Simulation summary

* Ce3BaO4Cl4 (P4mm): DFT-PBE ΔE_f -3.0 eV/atom
* AgHgInI6 (C2): DFT-PBE V/N 87 Å^3/atom
* Os2K2O3F9 (R3): r2SCAN+rVV10 ΔE_f -2.1 eV/atom
* Mn2La3LiO9 (P-3c1): r2SCAN+U E_AFM − E_FM at the same geometry -17.1 meV per magnetic atom, shift in FM stabilisation energy relative to antiparallel order for each 1% of volume expansion 1.48 meV per magnetic atom, volume expansion with ferromagnetically aligned spins relative to antiferromagnetically aligned spins 0.18 %, ferromagnetic moment size normalised to that in the antiparallel configuration 1.01
* Pd2Cu5O8 (Immm): DFT-r2SCAN V/N 13 Å^3/atom
* Au3Br2 (Cmcm): r2SCAN+D4 crystallographic density D_x 9.45 g/cm^3, energy above the convex hull of competing phases 54 meV/atom
* SnMgK2S4 (I-4): DFT-HSE06 computed min. direct gap 3.59 eV
* AlLiNa2F6 (Fm-3m): r2SCAN0 V/N 10 Å^3/atom [expt.: AlLiNa2F6 (P21/c): volume 10.65 Å³/atom (diffraction)]
* LiYTe2 (P-3m1): DFT-r2SCAN ΔE_f -1.5 eV/atom
* YNi3Cu2 (P6/mmm): DFT-r2SCAN ΔE_f -0.3 eV/atom
* Ga3Y2 (Cmcm): DFT-r2SCAN V/N 22 Å^3/atom
* kagome SnCo: DFT-PBE crystallographic density D_x 8.61 g/cm^3, energy above the convex hull of competing phases -38 meV/atom, cohesive energy of the solid 4.18 eV/atom, DOS(E_F) 0.49 per eV per atom